Simulation summary

Compound & Symmetry & Functional & Result & expt. \\
\hline
KSrBi$_2$O$_6$ & I$\bar{4}$2m & r²SCAN, from the optical spectrum & plasma energy of the free electrons 3.55 eV & - \\
Re2O3NF2 & Pmmm & r²SCAN+rVV10 & formation energy -1.5 eV/atom & - \\
Mg2AsI & R-3m & r²SCAN & electron mass in the lightest direction 0.343 mₑ; electron mass in the heaviest direction 1.745 mₑ; density-of-states mass of the electrons 2.029 mₑ; electrons' distance to the next band at their edge 0.14 eV; hole mass in the lightest direction 0.912 mₑ; hole mass in the heaviest direction 12.175 mₑ & - \\
BaSe & Cmcm & r²SCAN+rVV10 & density 5.38 g/cm³; energy above competing phases 115 meV/atom; cohesive energy 4.74 eV/atom & BaSe (Fm-3m): cohesive energy 4.15 eV per atom (heats of formation); BaSe (cubic, Fm-3m): density 5.02 g/cm³ (298 K) \\
Mg3ZnO4 & Cmmm & r²SCAN & net magnetic moment 0.0 μB/atom & - \\
Bi$_3$O$_2$SI$_3$ & P4mm & r²SCAN+rVV10 & volume 27 Å³/atom & - \\
LiSi$_6$As$_3$ & Cc & r²SCAN & net magnetic moment 0.0 μB/atom & - \\
Sr$_4$SnTe$_5$ & Imm2 & r²SCAN & net magnetic moment 0.0 μB/atom & - \\
ordered Rb$_{0.5}$K$_{0.5}$TaO$_3$ & R3m & r²SCAN & volume 13 Å³/atom & - \\
bcc Nb & - & r²SCAN & volume 18 Å³/atom & volume 17.98 Å³/atom (diffraction) \\
Sc2SCl2 & P-3m1 & GGA-PBEsol & formation energy -2.1 eV/atom & - \\
Ca$_2$TiO$_4$ & Pbca & GGA-PBEsol & net magnetic moment 0.0 μB/atom & - \\